Simulation summary

Compound	Symmetry	Case	measured	Theory	Remark	Result
ordered In0.75Ga0.25Bi	P-43m, No. 215	-	-	optB88-vdW	-	density of states within about 0.2 eV of the Fermi energy 0.120 states/eV per atom
NbRbSe4Tl2	I-42m, No. 121	at 2 GPa	-	DFT-LDA	-	calculated minimum direct energy gap 1.827 eV
tetragonal potassium metaniobate	-	uniaxially strained by -4.5% along [001]	unstrained KNbO3 (P4mm): volume = 12.98 Å³/atom (diffraction)	PET-MAD-S 1.6 (machine-learned potential)	-	volume per atom 12.7 Å³/atom
CdCoNiPb	F-43m, No. 216	-	-	LAK	-	density of states within about 0.2 eV of the Fermi energy 0.352 states/eV per atom; ⟨vF⟩ 6.749 10⁵ m/s; spin polarisation near the Fermi level -14.25 %; highest spin magnetic moment among all atomic sites 1.857 Bohr magnetons
GeNiPdZr	F-43m, No. 216	-	-	HSEsol	without LO-TO splitting	ω_max(Γ) 198 cm⁻¹
AsSeZr	Immm, No. 71	-	-	MS-PBEl	-	ΔHf -1.15 eV per atom
AgAl3Zr2	R-3m, No. 166	-	-	GAM	-	ΔHf -0.41 eV per atom
AuCd2Ga	R3m, No. 160	-	-	r2SCAN meta-GGA	-	resistivity–mean free path product in the basal plane 10.97 10⁻¹⁶ Ω m²; ρλ along the c-axis 11.25 10⁻¹⁶ Ω m²